Simulation summary

Compound & Symmetry & expt. & Theory & Result \\
\hline
tellurobismuthite (Bi₂Te₃) & - & volume = 33.87 Å³/atom (diffraction) & vdW-DF3-opt2 & volume 34.9 Å³ per atom \\
La2Zr2O7 & Fd-3m & - & HSEsol & theoretical band gap 5.57 eV \\
defect pyrochlore AgSbO₃ & - & - & DFT-LDA & formation energy -1.18 eV per atom \\
half-Heusler TiNiSn & - & - & PET-OMATPES (a learned potential that was trained on r²SCAN), at its own relaxed structure and not DFT's & formation energy -0.58 eV per atom \\